With DFT (PBEsol), we obtain for rhombohedral Co3SeSn2Te (R3m) (ε_biax = -4.5% in the (10-10) plane) a cell volume per atom of 16 Å³/atom.
With DFT-LDA, we obtain for trigonal Sn2PtTe3S2Se (P3m1) a cell volume per atom of 24 Å³/atom.
Calculations on rhombohedral KBe2BO3F2 (R32) with PET-OMat-S (machine-learned potential) yield a cell volume per atom of 12 Å³/atom. As measured, it has a volume of 11.78 Å³/atom (diffraction).
With SevenNet-l3i5+D3(BJ) (machine-learned potential), we obtain for indium monoarsenide (ε_biax = -3% in the (001) plane) a cell volume per atom of 28 Å³/atom. In experiments on unstrained InAs (F-43m), the volume is 27.79 Å³/atom (diffraction).
With r2SCAN+D3(BJ), we obtain for rhombohedral scandium orthoaluminate (R-3c) a cell volume per atom of 9 Å³/atom. Measurements on ScAlO3 (Pnma) find a volume of 9.30 Å³/atom (293 K, diffraction).
Calculations on tetragonal BaSrHf2O6 (P4/mmm) (ε_biax = +3% in the (001) plane) with DFT (PBEsol) yield a cell volume per atom of 15 Å³/atom.
Calculations on corundum-type Mg4Ta2O9 (P-3c1) with DFT (r2SCAN) yield a cell volume per atom of 11 Å³/atom. Experimentally, it has a volume of 10.82 Å³/atom (diffraction).
Calculations on CuSbS2 (R3m) (at 4 GPa) with DFT (r2SCAN) yield a cell volume per atom of 20 Å³/atom. Experiment gives CuSbS2 (Pnma) at ambient pressure a volume of 20.69 Å³/atom (diffraction).